First-principles data

| Formula | Symmetry | Case | Method | Remark | Result | expt. |
|---|---|---|---|---|---|---|
| cadmium beryllium sulfide (Cd4BeS5) | I-4 | (310) surface plane | r2SCAN | - | surface energy σ 0.6 J m⁻² | - |
| indium chloride (InCl) | I-42m | - | r²SCAN+rVV10 | - | cell volume per atom 28 Å³/atom | InCl (P213): volume 29.56 Å³/atom (diffraction) |
| hafnium nitride (Hf3N4) | P6_3/m | (11-20) surface plane | r2SCAN | may be polar | surface energy σ 2.2 J m⁻² | - |
| IrIn3 | Cmcm | - | r2SCAN | - | elastic shear modulus 32 GPa; E 87 GPa | - |
| Mo3Ni20B6 | Imm2 | - | r2SCAN | - | formation energy -0.2 eV atom⁻¹ | - |
| silver mercury indium sulfide (AgHg2InS4) | I-42m | neutral missing silver atom | r²SCAN+rVV10 | - | ΔM_tot per vacancy 0.00 μ_B | - |
| Sr-Zn-In compound Sr2Zn3In5 | Ibam | (130) surface plane | r2SCAN | - | surface energy σ 0.8 J m⁻² | - |
| In4GaSbAs4 | I-4 | - | HSE06 | - | theoretical minimum vertical gap between the valence and conduction bands 0.41 eV; theoretical band gap in the presence of spin-orbit coupling 0.25 eV; ρ_calc 5.55 g cm⁻³; E_hull (compound itself excluded from the hull) 23 meV atom⁻¹ | - |
| tetragonal SrC2 | - | - | r2SCAN | - | net magnetic moment μ 0.0 μ_B/atom | - |
| Cu3Zr2N2S3 | R3m | - | r2SCAN | - | theoretical energy gap 0.0 eV | - |
| Tl2Ti2O7 | Fd-3m | - | HSE06 | - | theoretical energy gap 0.7 eV | - |
| SiTe2 | R3 | - | r²SCAN+rVV10 | - | net magnetic moment μ 0.0 μ_B/atom | - |
| zirconium gallium bismuth antimonide (Zr2GaBi2Sb) | P-4m2 | - | r2SCAN | - | elastic shear modulus 61 GPa; E 149 GPa | - |
| Sc3Ga4Al7 | C2/m | - | r2SCAN | - | theoretical energy gap 0.0 eV | - |
| Bi7Ag8Cs16IBr48 | I4/m | - | HSEsol | - | ρ_calc 4.97 g cm⁻³ | - |
| Fe16CdGe7O32 | Cm | - | r²SCAN+U | - | bulk modulus 185 GPa | - |
| Sr-Ir-Zn compound SrIr4Zn8 | I4/mmm | (110) surface plane | r2SCAN | - | surface energy σ 1.4 J m⁻² | - |
| stolzite (WPbO4) | - | - | HSE06 | - | theoretical minimum vertical gap between the valence and conduction bands 4.55 eV; theoretical band gap in the presence of spin-orbit coupling 4.17 eV | optical gap 4.3 eV (exciton peak from polarized reflectivity), band gap 4.7 eV (thermoluminescence and photocurrent) |
| Mo9O23F8 | P1 | - | r²SCAN+U+rVV10 | - | elastic shear modulus 17 GPa; E 43 GPa | - |
| Sr3SiO5 | P4/ncc | - | r2SCAN | - | cell volume per atom 14 Å³/atom | volume 14.44 Å³/atom (diffraction) |
| B33 NiHf | Cmcm | - | r2SCAN | - | elastic shear modulus 35 GPa; E 97 GPa | - |
| MgMo9Zn7Al18Ge | P1 | - | OFR2 | - | net magnetic moment μ 0.0 μ_B/atom | - |
| Ca3Cu3BiP2 | Cmcm | no spin | r²SCANh | - | formation energy -0.9 eV atom⁻¹ | - |
| Nb-Cu-Au-In compound NbCu2Au15In2 | C2/m | (32-1) surface plane | r2SCAN | - | vacuum work function 5.0 eV | - |